Simulation summary

SnCd3Se4 [Cmmm] by DFT-r2SCAN -> V/N 24.0 Å³ per atom
chrome carbide (Cr3C2) [Cmcm], +2.4% uniaxial strain along [010] by DFT-r2SCAN -> V/N 8.9 Å³ per atom; vs experiment: unstrained Cr3C2 (Pnma): volume 8.98 Å³/atom (diffraction)
chalcopyrite silver indium sulfide, -1% uniaxial strain along [110] by DFT-HSE06 -> V/N 24.7 Å³ per atom; vs experiment: unstrained AgInS2 (I-42d): volume 24.16 Å³/atom (diffraction)
Fe-Ir-Mn-Ga compound FeIrMnGa [F-43m] by HSE12s -> V/N 14.4 Å³ per atom
ordered Hg0.5Zn0.5O [R-3m] by SevenNet-0 (machine-learned potential) -> V/N 14.2 Å³ per atom
ditungsten nitride (W2N) [P4_2/mnm] by DFT-r2SCAN -> V/N 12.5 Å³ per atom
Al [Im-3m], at 5 GPa by TM -> V/N 15.2 Å³ per atom; vs experiment: Al (Fm-3m) at ambient pressure: volume 16.41 Å³/atom (diffraction)
C10Br22 [P-1] by HSE06+D3(BJ) -> V/N 24.5 Å³ per atom